Formula  Space group  System  Theory  Result  observed
Cu3Au-type InLa₃  -  -  DFT (r2SCAN)  volume 32.7 Å³/atom  volume 32.88 Å³/atom (diffraction)
ZrHf₄Se₁₀  -  freestanding sheet  DFT (PBEsol)  direction-averaged hole mass mh (harmonic mean) 0.163 m_0  -
Ni₉Pt₂Mn  Cmmm  -  PET-OMat-S (machine-learned potential)  volume 11.9 Å³/atom  -
Ag₂Au₅  R3̄m  biaxial ε∥ = -1.5%, (0001) plane  DFT (PBEsol)  near-Fermi-level density of states (DOS, window half-width ≈ 0.2 eV) 0.281 states/eV per atom  -
Lu4ZrO4Se4  C2/m  -  MACE-MPA-0 (machine-learned potential)  bulk modulus K 73 GPa  -
AlIn₂As₃  I4̄m2  -  GW (G0W0@PBE)  calculated electronic band gap 0.94 eV  -
HfGeO₄  P4̄2₁m  -  DFT (r2SCAN)  direction-averaged hole mass mh (harmonic mean) 1.888 m_0; VRH shear modulus G 124.2 GPa; Young's modulus (Voigt–Reuss–Hill average) 316.9 GPa; elastic constant C11 305.6 GPa; elastic constant C12 190.6 GPa  -
TaGeC₂  P6₃mc  at the lattice parameters of TaSiC₂  DFT (LDA)  softest optical mode frequency at q = 0 (negative if unstable) 41.61 1/cm  -